DFT results

| Compound | Space group | Theory | Average volume per atom [Å3/atom] | lab value |
|---|---|---|---|---|
| orthorhombic Cu2GeSe3 | - | r²SCAN | 21.6 | Cu2GeSe3 (Cc): volume = 21.48 Å³/atom (293 K, diffraction) |
| orthorhombic Sr3GeO | Pnma, orthorhombic | r²SCAN+rVV10 | 25.4 | volume = 25.73 Å³/atom (diffraction) |